DFT results

silver indium sulfide (AgInS₂) (P3m1) | PBEsol | computed smallest direct gap: 0.855 eV [experimental value: AgInS2 (tetragonal chalcopyrite, I-42d): band gap 1.87 eV]
CaMg₂Se₃ (Immm), cell parameters taken from CaMg₂S₃ | vdW-DF | computed smallest direct gap: 2.870 eV
Y2O3 (Pbcn), at 10 GPa | PBEsol | computed smallest direct gap: 4.356 eV [experimental value: Y2O3 (Ia-3) at ambient pressure: band gap 5.7 eV]
MgCu2GeSe3Te (Cm) | HSEsol+SOC | computed smallest direct gap: 1.063 eV | hole effective mass (harmonic mean over directions): 0.254 m₀
InAl₂As₃ (Imm2) | rMGGAC (remark: doubtful: the run may have ended in a false, metastable or unconverged electronic or spin state) | computed smallest direct gap: 2.178 eV
TeBr3 (Cm) | HISS+SOC | computed smallest direct gap: 2.950 eV
NaKSe (P4/nmm) | DD-r²SCANH | computed smallest direct gap: 3.404 eV
Al₂GaB₂P₅ (Cm), uniaxial strain ∥ [010]: +1.5% | DSH | computed smallest direct gap: 1.406 eV
LaInAl2N4 (I-4) | HSE06 | computed smallest direct gap: 2.339 eV
Al₆As₅Sb (P3m1), (0001)-plane biaxial strain: -1.5% | PBE0-1/3 | computed smallest direct gap: 2.770 eV
MgZn₃S₂Se₂ (R3m) | LDA | computed smallest direct gap: 1.354 eV
CaY₂O₄ (Cmcm) | HSE06 | computed smallest direct gap: 4.851 eV
SnMgSSe (P-4m2) | MGGAC | computed smallest direct gap: 0.654 eV
Mg₇S₅SeTe (R3m) | B3LYP+SOC | computed smallest direct gap: 1.935 eV
Ga₄AlSb₅ (Imm2) | r²SCAN | computed smallest direct gap: 0.682 eV [experimental value: Al0.2Ga0.8Sb (alloy, F-43m): band gap 0.94 eV (300 K, cast ingot, p-type 8.6e17 to 2.8e18 cm-3, optical)]
TaIrSi (F-43m), uniaxial strain ∥ [111]: -1.5% | HSE06 | computed smallest direct gap: 2.180 eV | energy relative to the unstrained structure: 3.920 meV per atom | uniaxial stress (tension positive): -4.860 GPa
cubic calcium metasilicate perovskite (Pm-3m) | r²SCANh | computed smallest direct gap: 6.932 eV
RbKZnSn (P21/m), +3.6% biaxial strain in the (001) plane, other dimensions held | HSE06 (remark: doubtful: the k-points may have missed a band edge, or a crossing of bands) | computed smallest direct gap: 0.990 eV
Cu2GaAlSe4 (I-4), +3.6% shear strain between [110] and [001] | WC | computed smallest direct gap: 0.375 eV
SnBrI3 (P21) | CAM-B3LYP | computed smallest direct gap: 5.106 eV
MgZn₃Te₄ (P3m1) | GW (G₀W₀@r²SCAN) | computed smallest direct gap: 2.570 eV [experimental value: MgZn3Te4 (alloy, F-43m): band gap 2.4 eV (UV-vis-NIR transmittance)]
In2SnTe (I-42d) | HSE06 | computed smallest direct gap: 0.249 eV
PbCd₂STe₂ (P3m1) | PBEsol | computed smallest direct gap: 1.014 eV
Be3Hg2ZnSe6 (P3m1), on the lattice of Be3Hg2ZnS6 | LC-ωPBE | computed smallest direct gap: 5.791 eV